V₂O₂ClBr (Pmm2, No. 25) / PBE+D3(BJ) / Fermi-level density of states: 0.813 states/eV per atom / spin polarisation near the Fermi level: 100 % / maximum spin magnetic moment on a single atom: 1.905 Bohr magnetons
CuAgF₄ (P2₁/c, No. 14), nanosheet, 1 layer / PBE+D3 / IP: 7.5 eV
CdZn2O3 (P3m1), In substituting for Cd (site 2 of 2), 1 in 6 / PBE+D3 (remark: doubtful) / energy of substitution: -1.2 eV
Mn2Co3Ni3 (P-4m2) / PET-OMat-S (machine-learned potential) / elastic constant C44: 132.8 GPa / Voigt-Reuss-Hill Poisson ratio ν_VRH: 0.240
CdP₂ (I4₁22, No. 98) / DFT-r2SCAN / formation energy per atom: -0.2 eV/atom
ordered InSe₀.₅S₀.₅ (C2/m, No. 12), nanosheet, 1 layer / DFT (LDA) / IP: 5.8 eV
Ge2AsP, Si substituting for As (site 3 of 3) in a sheet, 16.7% Si / DFT-PBE / thickness d from the bottommost to the topmost atom: 5.013 Å / mean distance between the dopant and its 3 nearest neighbours: 2.398 Å / ΔA_atom/A_atom: 0.818 %
Ti₂ZrN₃(101̄0) slab (P3̄m1, No. 164), 8.0 Å film / DFT-r2SCAN / DOS within ~0.2 eV of E_F: 0.445 states/eV per atom
Cu2SnS3 (Cc), (010) surface, 5.7 Å film / PBE+D3 (remark: doubtful: it includes the strain energy of another functional's geometry) / surface energy σ: 0.7 J/m^2
YAuGe (P63mc) / DFT-PBE / cell volume per atom: 21 Å³/atom; vs observed: volume = 20.52 Å³/atom (diffraction)
GaAg₂Li (Fm3̄m, No. 225), neutral Li-on-Ga antisite defect (Li_Ga), 32-atom cell / DFT-PBEsol / avg. 1NN radial relaxation around the defect (+ outward, − inward): 0.009 Å / largest displacement magnitude among host-lattice atoms: 0.011 Å
Zn₂HgS₃ (P3m1, No. 156), Se-for-S substitution (Se_S) (site 5 of 6), 1 in 18 / HSE06@PBE / calculated maximum bandgap in the neighbourhood of the Fermi energy: 1.117 eV / calculated energy gap between occupied and unoccupied states: 1.117 eV
ZrP₂(010) slab (Pnma, No. 62), 7.0 Å film / DFT-PBE (remark: doubtful: it includes the strain energy of another functional's geometry) / surface energy σ: 1.5 J/m^2
Al₂NiRh(110) slab (P4/mmm, No. 123), 4.2 Å film / DFT (LDA) / DOS within ~0.2 eV of E_F: 0.569 states/eV per atom
GeSi2N4 (P21/m) / PBE+D3(BJ) / calculated band gap E_g: 3.7 eV
In₃PAsSb (Imm2, No. 44) / DFT-HSE06 / calculated band gap E_g: 0.5 eV